DFT results

Crystal  Space group  System  Theory  Remark  Result  experimental value
hafnium zirconium titanium nitride (Hf$_{2}$Zr$_{2}$TiN$_{5}$)  I4mm, tetragonal  $\mathrm{Zr_{Hf}}^{0}$ center (site 1 of 2), 50-atom supercell  GGA-PBEsol  -  mean density of states in a window of roughly ±0.4 eV centred on E$_{F}$ 0.357 states/eV per atom  -
rubidium chloride (RbCl$_{3}$)  R$\bar{3}$m, rhombohedral  $\mathrm{Br_{Cl}}$ center (4-fold site), substituted fraction x = 1/24  DD-r²SCANH  -  calculated widest band gap in the vicinity of the Fermi level 6.031 eV; calculated occupied-unoccupied gap 6.031 eV  -
SnTaNbO6  Cm  (010) surface, 3.8 Å film  mBEEF  -  ionisation energy 6.87 eV  -
Ba2AuP  R-3m  (11-20) surface, 4.6 Å film  GGA-PBEsol  -  calculated electronic band gap 1.09 eV  -
AlY  Pm-3m  (110) surface, 10.1 Å film  LDA  doubtful: it includes the strain energy of another functional's geometry  γ$_{surf}$ 1.30 J/m^2  -
BaSrMgPd  R3m  neutral H interstitial, 28-atom cell  vdW-DF3-opt1  -  mean density of states in a window of roughly ±0.4 eV centred on E$_{F}$ 0.722 states/eV per atom  -
BaMnS2O8  R-3  Cl substituting for O (3-fold site), 1 in 32  r²SCAN+rVV10  -  net magnetic moment of the simulation cell (spin only) 21 μ_B; max. atomic spin moment m$_{s}$ 4.453 μ_B  -
intermetallic Y$_{3}$Au$_{2}$Zn  -  (110)-oriented slab, thickness ~13 Å, Li replacing the outermost Au atoms  GGA-PBEsol  -  average distance from each atom to its closest neighbor 2.982 Å; thickness d from the bottommost to the topmost atom 10.60 Å; nearest-neighbor distance between a substituted site and the rest of the film 3.132 Å  -
intermetallic LiHfPtAl  F$\bar{4}$3m, cubic  $\mathrm{Zn_{Al}}$ center, substituted fraction x = 1/8  r²SCAN  -  calculated widest band gap in the vicinity of the Fermi level 1.500 eV; calculated occupied-unoccupied gap 0.000 eV  -
BaSrCuGe  -  (11-20) film, about 9 Å thick (on the ordered crystal's own axes)  SOGGA  -  mean density of states in a window of roughly ±0.2 eV centred on E$_{F}$ 0.753 states/eV per atom  -
Ti3Ir2CoIn2Al  Amm2  -  MS-PBEl  doubtful: it includes the strain energy of another functional's geometry  heat of formation -0.59 eV per atom  -
KTlCdSnTe4  I222  (010) surface, 12.6 Å film  MS1  doubtful: it includes the strain energy of another functional's geometry  γ$_{surf}$ 0.13 J/m^2  -
intermetallic NbMo$_{5}$PtAg  Pmm2, orthorhombic  $\mathrm{V_{Mo}}^{0}$ center (site 3 of 3), 32-atom supercell  GGA-PBEsol  -  mean density of states in a window of roughly ±0.4 eV centred on E$_{F}$ 0.958 states/eV per atom  -
SrYAgSTe$_{2}$  Cmcm, orthorhombic  (0 1 0) face, 7.1-Å-thick slab  r²SCAN  -  conduction band minimum below the vacuum level 2.45 eV  -
intermetallic WAl$_{3}$  Pmm2, orthorhombic  $\mathrm{Mo_{W}}$ center, substituted fraction x = 1/8  r²SCAN+rVV10  doubtful: it includes the strain energy of another functional's geometry  ΔE$_{sub}$ -0.42 eV  -
intermetallic U$_{2}$Co$_{2}$Al  P4/mbm, tetragonal  -  HSEsol  -  mean density of states in a window of roughly ±0.2 eV centred on E$_{F}$ 0.604 states/eV per atom  -
sodium strontium lanthanum sulfide (NaSr$_{2}$LaS$_{4}$)  P2/m, monoclinic  -  r²SCAN+rVV10  -  calculated widest band gap in the vicinity of the Fermi level 2.075 eV; calculated occupied-unoccupied gap 2.075 eV  -
intermetallic TaMo$_{3}$  Immm, orthorhombic  -  HSE  -  cell volume per atom 15.9 Å3/atom  -
In5Ga2Sb7  I-4m2  S substituting for Sb (site 3 of 4), 1 in 14  r²SCAN+SOC  -  calculated occupied-unoccupied gap 0.000 eV  -
calcium manganese arsenide (CaMn$_{2}$As$_{2}$)  P$\bar{3}$m1, trigonal  $\mathrm{P_{As}}$ center, substituted fraction x = 1/12  HSE  -  calculated widest band gap in the vicinity of the Fermi level 1.087 eV; calculated occupied-unoccupied gap 1.087 eV; net magnetic moment of the simulation cell (spin only) 0.000 μ_B; max. atomic spin moment m$_{s}$ 4.443 μ_B  -
ScTl2InBr6  R3  Se substituting for Br (site 2 of 2), 1 in 18  r²SCAN  -  net magnetic moment of the simulation cell (spin only) 1 μ_B; max. atomic spin moment m$_{s}$ 0.264 μ_B  -
tin niobium molybdenum sulfide (SnNb$_{2}$MoS$_{8}$)  P3m1, trigonal  $\mathrm{Ta_{Nb}}$ center (site 2 of 2), substituted fraction x = 1/6  r²SCAN+D3(BJ)  doubtful  net magnetic moment of the simulation cell (spin only) 4.449 μ_B  -
LaCo$_{2}$AsN  Cmcm, orthorhombic  (1 0 0) face, 5.6-Å-thick slab  HSEsol  -  calculated electronic band gap 0.00 eV  bulk LaCo2AsN (Cmcm): band gap 0 eV (metallic, no gap)
Mo3B4  Immm  -  PBEsol+DMFT  -  largest screened d-shell local moment in the paramagnetic phase 0.075 μ_B; largest unscreened (instantaneous) d-shell local moment 1.722 μ_B; QP mass enhancement 1.089  -
BaSr4Ca4  I4/mmm  neutral N interstitial, 27-atom cell, from the pure elements  GGA-PBEsol  -  E$_{form}$ -1.92 eV  -
zirconium oxide (Zr$_{3}$O)  R$\bar{3}$c, rhombohedral  (10$\bar{1}$0) face, 8.1-Å-thick slab  vdW-DF-cx  -  electron work function 2.51 eV  -
intermetallic Mn$_{2}$CoAl  P4mm, tetragonal  (1 1 0) face, 8.0-Å-thick slab  BEEF-vdW  -  electron work function 4.71 eV  -
intermetallic Co$_{7}$Ga$_{3}$  C2/m, monoclinic  (1 1 0) face, 7.6-Å-thick slab  HSE  doubtful: it includes the strain energy of another functional's geometry  γ$_{surf}$ 1.77 J/m^2  -
intermetallic BaPdGa$_{6}$  P4/mmm, tetragonal  $\mathrm{Ga_{Pd}}^{0}$ center, 32-atom supercell, referenced to the pure elements  r²SCAN  -  E$_{form}$ 1.23 eV  -
Rb2LiCrBr6  P-3m1  (10-10) surface, 18.9 Å film  LDA  -  conduction band minimum below the vacuum level 3.90 eV  -
intermetallic Co$_{2}$PtNi$_{2}$  R$\bar{3}$m, rhombohedral  (10$\bar{1}$1) face, 8.9-Å-thick slab  r²SCAN  -  γ$_{surf}$ 2.07 J/m^2  -
lead tin telluride (PbSn$_{3}$Te$_{4}$)  Cmmm, orthorhombic  -  HSE  -  calculated widest band gap in the vicinity of the Fermi level 0.306 eV; calculated occupied-unoccupied gap 0.306 eV  -